Calculations on tetragonal Au6Ti (P4/n) with r²SCAN yield a calculated E_gap of 0.0 eV. Calculations on tetragonal AuGaS4Sr2 (P42/mmc) (no spin) with r²SCAN yield a calculated E_gap of 1.7 eV. Calculations on VCr2CAs (Cmcm) with r²SCAN yield a calculated E_gap of 0.0 eV. Calculations on TmFe2Te4 (P-3m1) with r²SCAN (remark: 4f levels left out) yield a calculated E_gap of 0.0 eV. Calculations on Ni2InAlO5 (C2/m) with HSE06 yield a calculated E_gap of 2.8 eV. With r²SCAN, we obtain for monoclinic GaAlO3 (C2/m) a calculated E_gap of 4.2 eV. Experimentally, GaAlO3 (alloy, R-3c) has a band gap of 6.45 eV (film, XPS energy-loss onset). With r²SCAN+U, we obtain for rutile NiF2 (P42/mnm) a calculated E_gap of 4.8 eV. When it is measured, the band gap is 9.0 eV. Calculations on monoclinic BaS2SbSe (P21/c) with vdW-DF-cx yield a calculated E_gap of 0.0 eV. With r²SCAN+U, we obtain for monoclinic CoCuFeNiO4 (P21/m) a calculated E_gap of 1.0 eV. With HSE06, we obtain for ZnGa2SnN4 (Pmn21) a calculated E_gap of 2.1 eV. With r²SCAN+U, we obtain for monoclinic Co3Fe6GeMnO16Zn (Cm) a calculated E_gap of 0.9 eV. With r²SCAN+rVV10, we obtain for YCu5S4 (P-3m1) a calculated E_gap of 0.0 eV. With r²SCAN, we obtain for L12 NiPd3 a calculated E_gap of 0.0 eV. With r²SCAN, we obtain for tetragonal IrLi3O3 (P42/mnm) a calculated E_gap of 0.7 eV. Calculations on BN (F-43m) with PBEsol yield a calculated E_gap of 4.3 eV. Experimentally, BN (F-43m) has a band gap of 6.4 eV (zincblende, 300 K, indirect). Calculations on hexagonal Fe3GeMn2 (P63/mmc) with r²SCAN yield a calculated E_gap of 0.0 eV. With r²SCAN+rVV10, we obtain for triclinic B24Si5 (P1) a calculated E_gap of 0.5 eV. Calculations on CaHg2O3 (C2) with r²SCAN yield a calculated E_gap of 1.7 eV. Calculations on monoclinic FePd14Th5 (C2/m) with r²SCAN yield a calculated E_gap of 0.0 eV. With HSE06, we obtain for rhombohedral BiKO6Tc2 (R3) a calculated E_gap of 2.3 eV. Calculations on monoclinic ordered AgTe0.5S1.5 (Cc) with r²SCAN+rVV10 yield a calculated E_gap of 1.3 eV. Calculations on Mo3B (P42/n) with r²SCAN yield a calculated E_gap of 0.0 eV. With HSE06, we obtain for orthorhombic BrISe (Pna21) a calculated E_gap of 1.8 eV. Calculations on monoclinic FeNb5O14 (C2/m) with r²SCAN yield a calculated E_gap of 0.9 eV.